{"formula": "YTi2TaO8", "sg": "I-4m2", "case": "on the lattice of LaTi2TaO8", "xc": "r2SCAN meta-GGA", "mean distance to the nearest neighbour [Å]": 1.890, "mean distance from the Y site to its 8 nearest neighbours [Å]": 2.408}
{"formula": "Cu2AgAu", "sg": "P2/m", "case": "with the lattice vectors of Pd2AgAu", "xc": "DFT-LDA", "density of states within about 0.2 eV of the Fermi level [states/eV per atom]": 0.316, "mean Fermi velocity [10⁵ m/s]": 10.39}
{"formula": "HfTe", "sg": "P-6m2", "xc": "DFT (PBEsol)", "density of states within about 0.2 eV of the Fermi level [states/eV per atom]": 0.117}
{"formula": "ScAlO3", "sg": "P2_1/m", "case": "+1.5% biaxial strain parallel to (100)", "xc": "HSE06+BSE", "binding energy of the lowest direct exciton [eV]": 1.361, "energy of the lowest bright exciton [eV]": 5.524, "refractive index at 589 nm with excitons": 1.930}
{"formula": "Ti3Ir2Si3", "sg": "P-62m", "xc": "DFT (PBEsol)", "lowest optical phonon at the zone centre (negative if imaginary) [cm⁻¹]": 75.94, "resistivity from phonons at 300 K (in the basal plane) [μΩ cm]": 42.58, "resistivity from phonons at 300 K (along c) [μΩ cm]": 144.4, "electron-phonon coupling constant λ": 0.693, "electrons' mean free path at 300 K [nm]": 3.091}
{"formula": "KTaO3", "sg": "Pm-3m", "expt.": "a = 3.989 Å (cubic perovskite), density = 7.012 g/cm³ (cubic perovskite)", "xc": "HSE06 hybrid DFT", "lattice constant a [Å]": 3.988, "density [g/cm³]": 7.018, "mean distance to the nearest neighbour [Å]": 2.159, "mean distance from K to its 12 nearest neighbours [Å]": 2.820}
{"formula": "AsAt3", "sg": "R-3", "case": "P = 1.5 GPa", "xc": "DFT-LDA", "lowest optical phonon at the zone centre (negative if imaginary) [cm⁻¹]": 36.79}
{"formula": "CrIr5", "sg": "P-62m", "xc": "DFT (PBEsol)", "density of states within about 0.2 eV of the Fermi level [states/eV per atom]": 0.796, "shear modulus (Hill average) [GPa]": 177.3, "Young's modulus (Hill average) [GPa]": 459.1, "elastic constant C11 [GPa]": 651.6, "elastic constant C12 [GPa]": 230.2, "elastic constant C13 [GPa]": 224.4}